| Compound | Space group | Method | Compression modulus [GPa] | observed |
|---|---|---|---|---|
| Mg2Ti3Pd17Au6 | No. 2 | DFT-r2SCAN | 168 | - |
| Ti16Ru15Sb | No. 160 | DFT-r2SCAN | 219 | - |
| Zn4TiW3O12 | No. 8 | DFT-r2SCAN | 185 | - |
| KCuU2V2O12 | No. 14 | DFT-r2SCAN | 38 | - |
| Ga3Al2O6(AsO4) | No. 148 | DFT-r2SCAN | 131 | - |
| Mg3Zn2O5 | No. 139 | DFT-r2SCAN | 177 | - |
| La3BiO6 | No. 148 | DFT-r2SCAN | 120 | - |
| CsRb3V4F12 | No. 229 | r2SCAN+U | 74 | - |
| CdAlSbS | No. 160 | r2SCAN+rVV10 | 57 | - |
| Ge2NbMo2Te5 | I-42m | r2SCAN+rVV10 | 112 | - |
| WMn4Pb4 | C2/m | DFT-r2SCAN | 49 | - |
| Bi6Hf9Te16 | No. 2 | r2SCAN+rVV10 | 31 | - |
| LiAl7As6S2 | No. 115 | r2SCAN+rVV10 | 68 | - |
| Cs3ZnF5 | No. 140 | DFT-r2SCAN | 25 | - |
| Li2Sr3Al2ON4 | No. 14 | DFT-r2SCAN | 93 | - |
| xenotime YPO4 | I41/amd | DFT-r2SCAN | 149 | bulk modulus 149 GPa (zircon, 300 K, synchrotron powder XRD) |
| CrB2 | No. 166 | DFT-r2SCAN | 203 | CrB2 (P6/mmm): bulk modulus 230 GPa (powder, high-pressure X-ray diffraction) |
| B1 MgSe | - | r2SCAN+rVV10 | 68 | bulk modulus 62.8 GPa (powder, energy-dispersive X-ray diffraction under pressure) |
| MgInAsTe | Pca21 | r2SCAN+rVV10 | 47 | - |
| Na4CuSc2In3ZrS12 | No. 10 | r2SCAN+rVV10 | 52 | - |
| Na2Sr3LaCuZn4Si5 | R3m | r2SCAN+rVV10 | 50 | - |
| BiAl2Te4 | No. 126 | r2SCAN+rVV10 | 22 | - |
| PtSn2O6 | No. 136 | r2SCAN+rVV10 | 229 | - |
| AgGeTeO6 | No. 5 | DFT-r2SCAN | 122 | - |